Simulation summary

| crystal | space group | case | method | result | measured |
|---|---|---|---|---|---|
| ordered Mg₀.₄Zn₀.₆O | Imm2, #44 | (010) plane strained biaxially by +2.4% | DFT-PBEsol | calculated bandgap 1.32 eV | Mg0.4Zn0.6O (alloy, wurtzite, P63mc): optical gap = 4.35 eV (film, 298 K, direct-gap plot, excitonic edge, barrier layer, optical transmittance) |
| IIn₄O₄P | C2/m, #12 | ε_[100] = +1%, uniaxial | DFT-PBEsol | cell volume per atom 18.9 Å³/atom | - |
| MgO | Fm-3m | at 9 GPa | DFT-r2SCAN | a-axis lattice constant 4.129 Å; ρ 3.803 g/cm3; mean distance to the closest neighbouring atom 2.064 Å; shortest O–X distance (X in the first shell) 2.064 Å; maximum first-shell O–neighbour separation r_max 2.064 Å; relative volume variation -4.636 % | MgO (NaCl type, Fm-3m) at ambient pressure: a = 4.21 Å (273 K, regression of lattice parameter data, value at 0 C); MgO (periclase, cubic, Fm-3m) at ambient pressure: density = 3.6 g/cm³ |
| LuO₄Ta | P4̄m2, #115 | - | MACE-MPA-0 (machine-learned potential) | cell volume per atom 11.2 Å³/atom | LuO4Ta (P2/c): volume = 11.92 Å³/atom (diffraction) |
| GeMoSi₃W | Amm2, #38 | ε_[001] = -0.75%, uniaxial | DFT-PBE | cell volume per atom 14.0 Å³/atom | - |
| As₂FRbW | P4/mmm, #123 | - | DFT-r2SCAN | ρ 6.736 g/cm3; mean distance to the closest neighbouring atom 2.542 Å; a-axis lattice constant 4.913 Å; ⟨d⟩ from the As site to its 2 NNs 2.457 Å | - |
| ReS₄Ti | - | 2D slab | PBE+SOC | calculated bandgap 0.00 eV | - |
| 3C-SiC | F-43m | +4.5% biaxial strain in the (001) plane, other dimensions held | GLLB-SC | calculated bandgap 2.02 eV | unstrained SiC (β (cubic, diamond-type), F-43m): band gap = 2.2 eV |
| AlB₃N₄ | P3m1, #156 | (112̄0) plane strained biaxially by +2% | GW (G₀W₀@PBE) | calculated minimum vertical band gap 6.145 eV | - |
| Cu₃GeO₄ | Cm, #8 | at the lattice parameters of Sn₃GeO₄ | rVV10 | net spin moment 0.03 μB/atom | - |
| ordered GaTe₀.₅Se₀.₅ | P3m1, #156 | at 4 GPa | DFT (LDA) | calculated bandgap 0.31 eV | GaTe0.5Se0.5 (alloy, monoclinic, C2/m): band gap = 1.8 eV (nanostructure, photoluminescence) |
| KLaO₆Ti₂ | P4/mmm, #123 | - | PBE0 | calculated bandgap 4.00 eV | - |